Calculated properties

1. Hf2C (P-31m): SOGGA11 density of states within about 0.2 eV of the Fermi level 0.877 states/eV per atom
2. K4Br2IClF4 (Amm2): DFT-PBEsol calculated smallest direct gap 2.021 eV
3. BiTeBr (P21/m, no. 11): DFT (LDA) (remark: without LO-TO splitting) top optical phonon 159 cm-1; vs experiment: BiTeBr (ambient-pressure layered phase, BiTeI type, P3m1): highest zone-centre phonon 152 cm⁻¹ (single crystal, 300 K, Raman spectroscopy)
4. orthorhombic BaSi2, uniaxially strained by +1.5% along [001]: DFT-PBEsol (remark: doubtful) mean electronic relative permittivity 13.84, long-wavelength refractive index (mean over directions) 3.720
5. Sc2Ru2Al (Immm, no. 71), (001) in-plane biaxial strain of +1.6%: DFT-HSE06 calculated band gap 0.00 eV
6. Mn3Co4Zn (R-3m, no. 166): DFT-r2SCAN calculated band gap 0.00 eV
7. CaZrPt2Al (I-4m2, no. 119): WC density of states within about 0.2 eV of the Fermi level 0.783 states/eV per atom
8. Nb2Si (I4/mcm, no. 140), lattice fixed to that of Mo2Si: DFT-r2SCAN phonon-limited resistivity at 300 K 31.7 μΩ cm
9. BaMg2As2 (I4/mmm, no. 139): DFT-HSE06 calculated band gap 1.13 eV
10. LuAlTa2O8 (P2/m, no. 10): DFT-r2SCAN (remark: without LO-TO splitting) top optical phonon 838 cm-1
11. SrPt2In2 (I4/mmm): DFT-r2SCAN phonon-limited resistivity at 300 K 13.7 μΩ cm
12. GaAs (P63/mmc, no. 194): WC density of states within about 0.2 eV of the Fermi level 0.424 states/eV per atom, mean Fermi velocity 9.033 10⁵ m/s
13. Na2MgSnSe4 (I-4), at 1 GPa: DFT-PBEsol static permittivity 10.3
14. K2SrSnS4 (I-42m, no. 121), (001) in-plane biaxial strain of -4.5%: DFT-PBEsol volume 24.1 Å³/atom
15. Hg2SnGeAs4 (I-42m): AM05 volume 27.0 Å³/atom
16. AgAuS2 (C2/m, no. 12): DFT-HSE06 (remark: doubtful: it includes the strain energy of another functional's geometry) energy of formation -0.06 eV/atom